DFT results

DFT-PBEsol run on trigonal Se in P3121 (remark: doubtful: it relaxed to a cell whose proportions differ from the given one's by over 8%; without LO-TO splitting) finished: top optical phonon = 201 cm-1; vs measured: highest zone-centre phonon 237 cm⁻¹ (trigonal, A1 mode, Raman scattering)
rev-vdW-DF2 run on WMoTe4 in P-6m2 (remark: without LO-TO splitting) finished: top optical phonon = 283 cm-1
DFT-PBE run on WZ InP (remark: without LO-TO splitting) finished: top optical phonon = 314 cm-1; vs measured: InP (zinc blende, F-43m): highest zone-centre phonon 305 cm⁻¹ (single crystal, 300 K, Raman scattering)
DFT-PBEsol run on BiSBr, nanosheet, -1.5% biaxial strain in its plane (remark: without LO-TO splitting) finished: top optical phonon = 246 cm-1
DFT-PBEsol run on cubic V3Si (remark: without LO-TO splitting) finished: top optical phonon = 352 cm-1
DFT-PBE run on RbKHgO2 in I4mm (remark: without LO-TO splitting) finished: top optical phonon = 589 cm-1
AM05 run on Li2TaSbO6 in R-3 (remark: without LO-TO splitting) finished: top optical phonon = 822 cm-1
GFN1-xTB (tight binding) run on SnSi3 in P-4m2 (remark: without LO-TO splitting) finished: top optical phonon = 455 cm-1
DFT-PBEsol run on B2 CuPd in Pm-3m, +1% biaxial strain in the (001) plane (remark: without LO-TO splitting) finished: top optical phonon = 222 cm-1
PET-OMat-S (machine-learned potential) run on ScInGaN3 in Imm2 (remark: without LO-TO splitting) finished: top optical phonon = 616 cm-1
EAM (force field) run on Ag8Cu7Al in P3m1 (remark: without LO-TO splitting) finished: top optical phonon = 267 cm-1
r²SCAN+rVV10 run on InGa3TeSe3 in P3m1, +1.5% biaxial strain in the (0001) plane (remark: without LO-TO splitting) finished: top optical phonon = 292 cm-1
PET-OMAD-S (machine-learned potential) run on orthorhombic tridymite (SiO2) in C2221 (remark: without LO-TO splitting) finished: top optical phonon = 1231 cm-1; vs measured: SiO2 (rutile (stishovite), P42/mnm): highest zone-centre phonon 967 cm⁻¹ (Raman scattering)
DFT-PBEsol run on RbKSn2O3 in R-3m, +0.5% biaxial strain in the (0001) plane (remark: without LO-TO splitting) finished: top optical phonon = 670 cm-1
DFT-PBEsol run on hcp Cd in P63/mmc, -3% biaxial strain in the (0001) plane (remark: doubtful: the k-mesh, or the interpolation on it, may be too coarse; without LO-TO splitting) finished: top optical phonon = 100 cm-1
SevenNet-0 (machine-learned potential) run on SnSi3O8 in C2 (remark: without LO-TO splitting) finished: top optical phonon = 1143 cm-1
DFT-PBEsol run on SnSiO4 in F-43m (remark: without LO-TO splitting) finished: top optical phonon = 1080 cm-1
DFT-PBEsol run on Sr2Mg3As2O2 in I4/mmm (remark: without LO-TO splitting) finished: top optical phonon = 465 cm-1
MACE-MPA-0 (machine-learned potential) run on Na2GeO2 in C2/c (remark: without LO-TO splitting) finished: top optical phonon = 499 cm-1
DFT-PBEsol run on ZrNbCN in P4/mmm, -1.5% uniaxial strain along [001] (remark: without LO-TO splitting) finished: top optical phonon = 593 cm-1
PET-OMat-S (machine-learned potential) run on KHgAs in P63mc (remark: without LO-TO splitting) finished: top optical phonon = 134 cm-1
DFT-PBEsol run on SnGe2S3 in P-3m1 (remark: without LO-TO splitting) finished: top optical phonon = 248 cm-1
SevenNet-l3i5 (machine-learned potential) run on MnCoNi2 in F-43m (remark: without LO-TO splitting) finished: top optical phonon = 229 cm-1
DFT-PBEsol run on Cs2SeBr6 in Fm-3m, +1% biaxial strain in the (001) plane, other dimensions held (remark: without LO-TO splitting) finished: top optical phonon = 217 cm-1
SevenNet-0 (machine-learned potential) run on Zr6Al2CO in C2/m (remark: without LO-TO splitting) finished: top optical phonon = 552 cm-1
DFT (LDA) run on Cs2TlBiF6 in Fm-3m (remark: without LO-TO splitting) finished: top optical phonon = 470 cm-1
DFT-PBEsol run on NaGe2 in P-3m1 (remark: without LO-TO splitting) finished: top optical phonon = 252 cm-1
SevenNet-0 (machine-learned potential) run on double perovskite Cs2AgAsCl6 in Fm-3m (remark: without LO-TO splitting) finished: top optical phonon = 253 cm-1
DFT-PBEsol run on LaLuO3 in P3m1 (remark: without LO-TO splitting) finished: top optical phonon = 517 cm-1
DFT-PBEsol run on La4FeRu3Si4 in I-42m (remark: without LO-TO splitting) finished: top optical phonon = 379 cm-1
MACE-MPA-0 (machine-learned potential) run on WPtSi in Pnma (remark: doubtful: it relaxed to a cell whose proportions differ from the given one's by over 8%; without LO-TO splitting) finished: top optical phonon = 396 cm-1
PET-MAD-S 1.6 (machine-learned potential) run on Sc2Hf2Al3 in P6/mmm (remark: without LO-TO splitting) finished: top optical phonon = 394 cm-1